DFT results

Sc3GaO6 in R3, No. 146; DFT (PBE); calculated density 4.343 g cm⁻³; average nearest-neighbour interatomic distance 2.029 Å; a-axis lattice constant 5.297 Å; unit-cell edge length c 14.19 Å; mean Sc-site bond distance (CN = 6) 2.141 Å
Ba3SrNb2O9 in P6_3/mmc, No. 194; DFT (r2SCAN); a-axis lattice constant 6.021 Å; unit-cell edge length c 15.90 Å; calculated density 5.518 g cm⁻³; average nearest-neighbour interatomic distance 2.158 Å; min. Sr–1NN distance 2.433 Å; largest Sr–ligand distance in the first coordination shell 2.433 Å; vs experiment: a = 6.064, c = 15.38 Å (diffraction)
Ba2TiSnO6 in P4/mmm, No. 123, +3% biaxial strain in the (110) plane; PET-OMAD-S (machine-learned potential); energy relative to the unstrained structure 21.29 meV/atom; half-trace of the in-plane stress tensor (compression negative) 8.056 GPa
MoP in P-6m2; DFT (PBEsol); Debye temperature derived from elastic moduli 604.1 K; vs experiment: Debye temperature 573 K (hexagonal WC-type, single crystal, calorimetric, specific heat)
TiPt3Si3Ge in Pm; DFT (PBE); atomic volume 16.0 Å³/atom
SrTaO2Se in P4/mmm, No. 123; DFT (LDA) (remark: without LO-TO splitting); maximum zone-center phonon frequency (no LO-TO splitting) 511 cm-1
Zn3Se2Te in P-3m1, No. 164, on the lattice of Sn3Se2Te; hybrid DFT (HSE06); calculated energy band gap 0.00 eV
Ga2AlBN4 in Pm, No. 6; MACE-MPA-0 (machine-learned potential) (remark: without LO-TO splitting); maximum zone-center phonon frequency (no LO-TO splitting) 865 cm-1
ordered HfS1.4Se0.6 in P3m1, No. 156; PBE0@PBE; calculated energy band gap 1.43 eV
WCo3 in Pm-3m; DFT (PBEsol); bulk elastic modulus 305 GPa
MnGeO3 in R3c, at 7.5 GPa; DFT (PBEsol) (remark: not the ground state; doubtful: the gap is so narrow that the bands may be crossed or inverted); calculated energy band gap 0.06 eV
HgZn5Se6 in Pm, No. 6; DFT (r2SCAN); atomic volume 23.8 Å³/atom
Hf5WN6 in P4/mmm, No. 123; rVV10; calculated energy band gap 0.00 eV
CSi3 in P3m1, No. 156; DFT (PBEsol); N(E) within ~0.2 eV of EF 0.192 states/eV per atom
ordered Ge0.5Si0.5O2 in P2_1/c, No. 14, +2.4% biaxial strain in the (010) plane, other dimensions held; PET-MAD-S 1.6 (machine-learned potential); energy relative to the unstrained structure 19.86 meV/atom; half-trace of the in-plane stress tensor (compression negative) 14.83 GPa
CuInW2O8 in P2, No. 3, +2% uniaxial strain along [001]; DFT (PBEsol); atomic volume 11.6 Å³/atom; vs experiment: unstrained CuInW2O8 (C2/c): volume 11.68 Å³/atom (diffraction)
Pt3PdSi4 in Pm, No. 6, +3.6% biaxial strain in the (100) plane, other dimensions held; SevenNet-l3i5 (machine-learned potential); energy relative to the unstrained structure 34.41 meV/atom; half-trace of the in-plane stress tensor (compression negative) 8.839 GPa
SnSe2, sheet, +2.4% biaxial strain in its plane; SevenNet-l3i5 (machine-learned potential) (remark: without LO-TO splitting); maximum zone-center phonon frequency (no LO-TO splitting) 185 cm-1
Cu2F3 in R-3c, No. 167; DFT (r2SCAN) (remark: doubtful: it includes the strain energy of another functional's geometry); ΔEf -1.50 eV atom⁻¹
Cs5ClBr4 in I4/m, +3% shear strain between [100] and [001]; DFT (PBEsol); calculated lowest direct band-gap energy E_dir 4.377 eV
HfZr2N3 in C2/m, No. 12; DFT (PBEsol); ΔEf -1.98 eV atom⁻¹
Cu2GaInSe4 in I-4, +2.4% biaxial strain in the (001) plane, other dimensions held; DFT (PBE) (remark: doubtful: it includes the strain energy of another functional's geometry); energy relative to the unstrained structure -16.67 meV/atom
CrTaSe4 in Cmmm, No. 65; vdW-DF; calculated energy band gap 0.00 eV
rock salt KI, at 4.5 GPa; DFT (r2SCAN); harmonic average of the effective mass of holes over crystal directions 0.813 m0; melting temperature 1292 K; vs experiment: KI (Fm-3m) at ambient pressure: melting point 958 K